Q: What does DFT-PBEsol give for hexagonal In2Pd3Sr (P6mm)?
A: The phonon contribution to the resistivity at T = 300 K along the best-conducting axis is 3.51 μΩ cm, the ratio of the resistivity along the least conductive direction to that along the most conductive is 7.66, the phonon-limited electrical resistivity at 77 K from the Ziman formula is 1.68 μΩ cm, the phonon-limited (1/ρ)(dρ/dT) at T = 300 K is 0.35 % per K, the Drude relaxation time at 300 K is 26.6 fs and the PBEsol plasma energy is 4.69 eV.

Q: What does DFT-PBEsol give for cubic Laves phase Rh2La?
A: The phonon contribution to the resistivity at T = 300 K along the best-conducting axis is 27.16 μΩ cm, the ratio of the resistivity along the least conductive direction to that along the most conductive is 1.00 and the 300 K nanowire resistivity for a square cross section 8 nm on a side is 51.9 μΩ cm.

Task: estimate the DFT-PBEsol result for tetragonal Cu2YSi2 (I4/mmm).
Answer: phonon contribution to the resistivity at T = 300 K along the best-conducting axis 8.67 μΩ cm, ratio of the resistivity along the least conductive direction to that along the most conductive 1.10, phonon-limited electrical resistivity at 77 K from the Ziman formula 1.17 μΩ cm, phonon-limited (1/ρ)(dρ/dT) at T = 300 K 0.388 % per K, Drude relaxation time at 300 K 20.2 fs and PBEsol plasma energy 5.13 eV

Q: What does DFT-PBEsol give for tetragonal BePd2 (I4/mmm)?
A: The phonon contribution to the resistivity at T = 300 K along the best-conducting axis is 3.03 μΩ cm, the ratio of the resistivity along the least conductive direction to that along the most conductive is 1.75, the phonon-limited electrical resistivity at 77 K from the Ziman formula is 0.48 μΩ cm, the phonon-limited (1/ρ)(dρ/dT) at T = 300 K is 0.385 % per K, the Drude relaxation time at 300 K is 28.1 fs and the PBEsol plasma energy is 7.02 eV.

Task: estimate the DFT-r2SCAN result for tetragonal CuHfSiAs (P4/nmm).
Answer: phonon contribution to the resistivity at T = 300 K along the best-conducting axis 12.17 μΩ cm, ratio of the resistivity along the least conductive direction to that along the most conductive 4.20, ρph(77 K) from Ziman's formula with r2SCAN 1.74 μΩ cm, temperature coefficient of resistivity (TCR) due to electron-phonon scattering at 300 K, calculated with r2SCAN 0.399 % per K, r2SCAN Drude scattering time τ at 300 K 23.7 fs and r2SCAN plasma frequency 3.55 eV

Q: What does DFT-PBEsol give for cubic MoGe (P2_13)?
A: The phonon contribution to the resistivity at T = 300 K along the best-conducting axis is 73.28 μΩ cm, the ratio of the resistivity along the least conductive direction to that along the most conductive is 1.00, the phonon-limited electrical resistivity at 77 K from the Ziman formula is 12.40 μΩ cm, the phonon-limited (1/ρ)(dρ/dT) at T = 300 K is 0.36 % per K, the Drude relaxation time at 300 K is 4.9 fs and the PBEsol plasma energy is 3.70 eV.

Q: What does DFT-r2SCAN give for tetragonal Cd2Pt4Si (P4/mmm)?
A: The phonon contribution to the resistivity at T = 300 K along the best-conducting axis is 4.60 μΩ cm, the ratio of the resistivity along the least conductive direction to that along the most conductive is 1.60, the ρph(77 K) from Ziman's formula with r2SCAN is 1.16 μΩ cm, the temperature coefficient of resistivity (TCR) due to electron-phonon scattering at 300 K, calculated with r2SCAN is 0.355 % per K, the r2SCAN Drude scattering time τ at 300 K is 21.6 fs and the r2SCAN plasma frequency is 6.08 eV.

Task: estimate the DFT-PBEsol result for hexagonal Ga3In6Ir2Ba (P6/mmm).
Answer: phonon contribution to the resistivity at T = 300 K along the best-conducting axis 23.27 μΩ cm, ratio of the resistivity along the least conductive direction to that along the most conductive 1.27, phonon-limited electrical resistivity at 77 K from the Ziman formula 5.48 μΩ cm, phonon-limited (1/ρ)(dρ/dT) at T = 300 K 0.347 % per K, Drude relaxation time at 300 K 19.0 fs and PBEsol plasma energy 3.08 eV

Q: What does DFT-r2SCAN give for rhombohedral PdTe (R3m)?
A: The phonon contribution to the resistivity at T = 300 K along the best-conducting axis is 17.09 μΩ cm, the ratio of the resistivity along the least conductive direction to that along the most conductive is 3.68, the ρph(77 K) from Ziman's formula with r2SCAN is 6.61 μΩ cm, the temperature coefficient of resistivity (TCR) due to electron-phonon scattering at 300 K, calculated with r2SCAN is 0.347 % per K, the r2SCAN Drude scattering time τ at 300 K is 10.5 fs and the r2SCAN plasma frequency is 3.75 eV.

Q: What does DFT-PBEsol give for tetragonal Be2Ni5H2 (I4/mmm)?
A: The phonon contribution to the resistivity at T = 300 K along the best-conducting axis is 4.83 μΩ cm, the ratio of the resistivity along the least conductive direction to that along the most conductive is 1.99, the phonon-limited electrical resistivity at 77 K from the Ziman formula is 0.54 μΩ cm, the phonon-limited (1/ρ)(dρ/dT) at T = 300 K is 0.473 % per K, the Drude relaxation time at 300 K is 36.1 fs and the PBEsol plasma energy is 4.84 eV.

Q: What does DFT-PBEsol give for tetragonal Be2Pd3 (I4/mmm)?
A: The phonon contribution to the resistivity at T = 300 K along the best-conducting axis is 4.02 μΩ cm, the ratio of the resistivity along the least conductive direction to that along the most conductive is 1.42, the phonon-limited electrical resistivity at 77 K from the Ziman formula is 0.56 μΩ cm, the phonon-limited (1/ρ)(dρ/dT) at T = 300 K is 0.40 % per K, the Drude relaxation time at 300 K is 24.6 fs and the PBEsol plasma energy is 6.69 eV.

Task: estimate the DFT-PBEsol result for tetragonal ordered Mg0.5Zn0.5Pt (P4/mmm).
Answer: phonon contribution to the resistivity at T = 300 K along the best-conducting axis 2.92 μΩ cm, ratio of the resistivity along the least conductive direction to that along the most conductive 1.27, phonon-limited electrical resistivity at 77 K from the Ziman formula 0.64 μΩ cm, phonon-limited (1/ρ)(dρ/dT) at T = 300 K 0.35 % per K, Drude relaxation time at 300 K 29.3 fs and PBEsol plasma energy 7.01 eV

Task: estimate the DFT-PBEsol result for orthorhombic ordered PtCd0.5Zn0.5 (Pmmm).
Answer: phonon contribution to the resistivity at T = 300 K along the best-conducting axis 2.68 μΩ cm, ratio of the resistivity along the least conductive direction to that along the most conductive 1.87, phonon-limited electrical resistivity at 77 K from the Ziman formula 0.73 μΩ cm, phonon-limited (1/ρ)(dρ/dT) at T = 300 K 0.35 % per K, Drude relaxation time at 300 K 27.9 fs and PBEsol plasma energy 6.91 eV

Task: estimate the DFT-PBEsol result for rhombohedral Cu2KSi (R-3m).
Answer: phonon contribution to the resistivity at T = 300 K along the best-conducting axis 10.52 μΩ cm, ratio of the resistivity along the least conductive direction to that along the most conductive 36.54, phonon-limited electrical resistivity at 77 K from the Ziman formula 2.95 μΩ cm, phonon-limited (1/ρ)(dρ/dT) at T = 300 K 0.36 % per K, Drude relaxation time at 300 K 11.0 fs and PBEsol plasma energy 5.34 eV

Q: What does DFT-r2SCAN give for BaOs2P2 (I4/mmm)?
A: The phonon contribution to the resistivity at T = 300 K along the best-conducting axis is 22.89 μΩ cm, the ratio of the resistivity along the least conductive direction to that along the most conductive is 2.67, the ρph(77 K) from Ziman's formula with r2SCAN is 4.95 μΩ cm, the temperature coefficient of resistivity (TCR) due to electron-phonon scattering at 300 K, calculated with r2SCAN is 0.37 % per K, the r2SCAN Drude scattering time τ at 300 K is 15.4 fs and the r2SCAN plasma frequency is 3.31 eV.

Task: estimate the DFT-PBEsol result for C16 Zr2Ni (I4/mcm).
Answer: phonon contribution to the resistivity at T = 300 K along the best-conducting axis 66.07 μΩ cm, ratio of the resistivity along the least conductive direction to that along the most conductive 1.12, phonon-limited electrical resistivity at 77 K from the Ziman formula 11.99 μΩ cm, phonon-limited (1/ρ)(dρ/dT) at T = 300 K 0.35 % per K, Drude relaxation time at 300 K 6.1 fs and PBEsol plasma energy 3.43 eV

Q: What does DFT-r2SCAN give for PdTl (P6/mmm)?
A: The phonon contribution to the resistivity at T = 300 K along the best-conducting axis is 8.22 μΩ cm, the ratio of the resistivity along the least conductive direction to that along the most conductive is 5.52, the ρph(77 K) from Ziman's formula with r2SCAN is 3.97 μΩ cm, the temperature coefficient of resistivity (TCR) due to electron-phonon scattering at 300 K, calculated with r2SCAN is 0.341 % per K, the r2SCAN Drude scattering time τ at 300 K is 9.7 fs and the r2SCAN plasma frequency is 5.27 eV.

Q: What does DFT-PBEsol give for rhombohedral Hf3KP4 (R-3m)?
A: The phonon contribution to the resistivity at T = 300 K along the best-conducting axis is 50.97 μΩ cm, the ratio of the resistivity along the least conductive direction to that along the most conductive is 6.23, the phonon-limited electrical resistivity at 77 K from the Ziman formula is 11.54 μΩ cm, the phonon-limited (1/ρ)(dρ/dT) at T = 300 K is 0.37 % per K, the Drude relaxation time at 300 K is 9.4 fs and the PBEsol plasma energy is 2.71 eV.

Task: estimate the DFT-PBEsol result for cubic TcGe (P2_13).
Answer: phonon contribution to the resistivity at T = 300 K along the best-conducting axis 68.88 μΩ cm, ratio of the resistivity along the least conductive direction to that along the most conductive 1.00, phonon-limited electrical resistivity at 77 K from the Ziman formula 10.02 μΩ cm, phonon-limited (1/ρ)(dρ/dT) at T = 300 K 0.37 % per K, Drude relaxation time at 300 K 8.6 fs and PBEsol plasma energy 2.88 eV

Task: estimate the DFT-PBEsol result for tetragonal RuKAs (P4/nmm).
Answer: phonon contribution to the resistivity at T = 300 K along the best-conducting axis 23.22 μΩ cm, ratio of the resistivity along the least conductive direction to that along the most conductive 2.25, phonon-limited electrical resistivity at 77 K from the Ziman formula 4.54 μΩ cm, phonon-limited (1/ρ)(dρ/dT) at T = 300 K 0.36 % per K, Drude relaxation time at 300 K 26.4 fs and PBEsol plasma energy 2.55 eV

Q: What does DFT-PBEsol give for tetragonal ZrLuCN (P4/mmm)?
A: The phonon contribution to the resistivity at T = 300 K along the best-conducting axis is 15.11 μΩ cm, the ratio of the resistivity along the least conductive direction to that along the most conductive is 1.13, the phonon-limited electrical resistivity at 77 K from the Ziman formula is 1.07 μΩ cm, the phonon-limited (1/ρ)(dρ/dT) at T = 300 K is 0.48 % per K, the Drude relaxation time at 300 K is 35.0 fs and the PBEsol plasma energy is 2.98 eV.

Q: What does DFT-PBEsol give for rhombohedral TaCaN2 (R-3m)?
A: The phonon contribution to the resistivity at T = 300 K along the best-conducting axis is 34.20 μΩ cm, the ratio of the resistivity along the least conductive direction to that along the most conductive is 1.74, the phonon-limited electrical resistivity at 77 K from the Ziman formula is 5.57 μΩ cm, the phonon-limited (1/ρ)(dρ/dT) at T = 300 K is 0.41 % per K, the Drude relaxation time at 300 K is 4.1 fs and the PBEsol plasma energy is 5.45 eV.

Task: estimate the DFT-r2SCAN result for orthorhombic TlCa2N (Cmcm).
Answer: phonon contribution to the resistivity at T = 300 K along the best-conducting axis 59.66 μΩ cm, ratio of the resistivity along the least conductive direction to that along the most conductive 55.78, ρph(77 K) from Ziman's formula with r2SCAN 24.27 μΩ cm, temperature coefficient of resistivity (TCR) due to electron-phonon scattering at 300 K, calculated with r2SCAN 0.342 % per K, r2SCAN Drude scattering time τ at 300 K 4.8 fs and r2SCAN plasma frequency 3.11 eV

Task: estimate the DFT-PBEsol result for hexagonal Zn2Ir4ReLi (P-6m2).
Answer: phonon contribution to the resistivity at T = 300 K along the best-conducting axis 11.31 μΩ cm, ratio of the resistivity along the least conductive direction to that along the most conductive 6.62, phonon-limited electrical resistivity at 77 K from the Ziman formula 2.59 μΩ cm, phonon-limited (1/ρ)(dρ/dT) at T = 300 K 0.36 % per K, Drude relaxation time at 300 K 9.4 fs and PBEsol plasma energy 5.74 eV

Task: estimate the DFT-PBEsol result for ThSi2 (P6/mmm).
Answer: phonon contribution to the resistivity at T = 300 K along the best-conducting axis 11.38 μΩ cm, ratio of the resistivity along the least conductive direction to that along the most conductive 1.64, phonon-limited electrical resistivity at 77 K from the Ziman formula 1.68 μΩ cm, phonon-limited (1/ρ)(dρ/dT) at T = 300 K 0.39 % per K, Drude relaxation time at 300 K 12.9 fs and PBEsol plasma energy 5.38 eV

Q: What does DFT-PBEsol give for Th2IrN2 (I4/mmm)?
A: The phonon contribution to the resistivity at T = 300 K along the best-conducting axis is 9.26 μΩ cm, the ratio of the resistivity along the least conductive direction to that along the most conductive is 6.66, the phonon-limited electrical resistivity at 77 K from the Ziman formula is 1.83 μΩ cm, the phonon-limited (1/ρ)(dρ/dT) at T = 300 K is 0.40 % per K, the Drude relaxation time at 300 K is 18.3 fs and the PBEsol plasma energy is 4.55 eV.

Q: What does DFT-PBEsol give for La2Ni2AsP (P-6m2)?
A: The phonon contribution to the resistivity at T = 300 K along the best-conducting axis is 27.59 μΩ cm, the ratio of the resistivity along the least conductive direction to that along the most conductive is 3.97 and the 300 K nanowire resistivity for a square cross section 8 nm on a side is 46.9 μΩ cm.

Task: estimate the DFT-PBEsol result for LiThH4 (P4/mmm).
Answer: phonon contribution to the resistivity at T = 300 K along the best-conducting axis 28.31 μΩ cm, ratio of the resistivity along the least conductive direction to that along the most conductive 1.82, phonon-limited electrical resistivity at 77 K from the Ziman formula 5.68 μΩ cm, phonon-limited (1/ρ)(dρ/dT) at T = 300 K 0.42 % per K, Drude relaxation time at 300 K 9.6 fs and PBEsol plasma energy 3.90 eV

Q: What does DFT-r2SCAN give for rhombohedral Zr2SiTe2 (R-3m)?
A: The phonon contribution to the resistivity at T = 300 K along the best-conducting axis is 20.13 μΩ cm, the ratio of the resistivity along the least conductive direction to that along the most conductive is 3.41, the ρph(77 K) from Ziman's formula with r2SCAN is 3.98 μΩ cm, the temperature coefficient of resistivity (TCR) due to electron-phonon scattering at 300 K, calculated with r2SCAN is 0.37 % per K, the r2SCAN Drude scattering time τ at 300 K is 14.6 fs and the r2SCAN plasma frequency is 3.57 eV.

Q: What does DFT-r2SCAN give for hexagonal PdBaSb (P6_3/mmc)?
A: The phonon contribution to the resistivity at T = 300 K along the best-conducting axis is 22.32 μΩ cm, the ratio of the resistivity along the least conductive direction to that along the most conductive is 28.46, the ρph(77 K) from Ziman's formula with r2SCAN is 7.16 μΩ cm, the temperature coefficient of resistivity (TCR) due to electron-phonon scattering at 300 K, calculated with r2SCAN is 0.34 % per K, the r2SCAN Drude scattering time τ at 300 K is 8.8 fs and the r2SCAN plasma frequency is 4.11 eV.

Q: What does DFT-PBEsol give for merenskyite (PdTe2)?
A: The phonon contribution to the resistivity at T = 300 K along the best-conducting axis is 16.49 μΩ cm, the ratio of the resistivity along the least conductive direction to that along the most conductive is 1.22, the phonon-limited electrical resistivity at 77 K from the Ziman formula is 3.51 μΩ cm, the phonon-limited (1/ρ)(dρ/dT) at T = 300 K is 0.35 % per K, the Drude relaxation time at 300 K is 8.4 fs and the PBEsol plasma energy is 5.76 eV.
Measurements on it find a plasma energy of 4.5 eV (roughly, in the basal plane, at a low temperature, from the optical conductivity's spectral weight, on a single crystal).

Task: estimate the DFT-PBEsol result for tetragonal Au2Lu (I4/mmm).
Answer: phonon contribution to the resistivity at T = 300 K along the best-conducting axis 7.22 μΩ cm, ratio of the resistivity along the least conductive direction to that along the most conductive 1.16, phonon-limited electrical resistivity at 77 K from the Ziman formula 1.67 μΩ cm, phonon-limited (1/ρ)(dρ/dT) at T = 300 K 0.34 % per K, Drude relaxation time at 300 K 22.9 fs and PBEsol plasma energy 5.19 eV